DFT results

compound	space group	case	observed	method	cell volume per atom [Å^3/atom]
Pb3SO6	Cmcm	-	Pb3SO6 (P21/m): volume = 16.23 Å³/atom (diffraction)	r2SCAN+rVV10	17.5
TaNbC	Cm	-	-	DFT-PBE	14.1
AuIn3	Pm-3n	-	-	DFT-PBEsol	23.0
In2SeS	R3m	+1.5% strain applied along the [0001] axis	-	PBE+D3(BJ)	28.1
Fe6CoPt	P4/mmm	-	-	DFT-PBEsol	11.8
PtCu2Al	R-3m	-	-	EAM (force field)	12.9
MoIrSi	F-43m	-	-	DFT-PBEsol	16.3
ZrPd4AuZn2	R-3m	at 2.5 GPa	-	DFT-PBE	15.9